According to DFT-r2SCAN, monoclinic ordered Mo0.5W2.5Ir2Ni (Cm) ((001) in-plane biaxial strain of -2.4%) (remark: doubtful) has a strain-induced change in total energy of 24.21 meV/atom.

At the DFT-PBEsol level, cubic Cu3SbS4 (P-43m) (remark: doubtful) shows a V/N of 19.2 Å³ per atom. When Cu3SbS4 (I-42m) is measured, the volume is 19.55 Å³/atom (diffraction).

At the DFT-PBEsol level, tetragonal IrNiCuAl (P4mm) shows a V/N of 12.3 Å³ per atom.

At the DFT-r2SCAN level, tetragonal Li2MgPbS4 (I-4) shows a hole effective mass (harmonic mean over directions) of 0.837 m_e.

At the MACE-MPA-0 (machine-learned potential) level, orthorhombic Sc4BiS3 (Pmmm) shows a formation enthalpy of -1.46 eV atom⁻¹.

According to DFT-r2SCAN, trigonal SrSbAsO6 (P-31m) has a V/N of 13.6 Å³ per atom.

According to DFT-HSE06, NaAg3HfTe4 (P-43m) (+2.4% uniaxial strain along [001], other dimensions held) has a mean NN distance of 2.813 Å, a shortest bond length from Te to its first coordination sphere of 2.727 Å and a largest Te–ligand distance in the first coordination shell of 3.103 Å.

At the r2SCAN+D3(BJ) level, In2SeS (Cm) shows an a-axis length of 11.61 Å, a lattice constant b of 4.024 Å, a density ρ of 5.566 g/cm³, a mean NN distance of 2.591 Å and a ∠(a, c) of the conventional cell of 110.4 deg.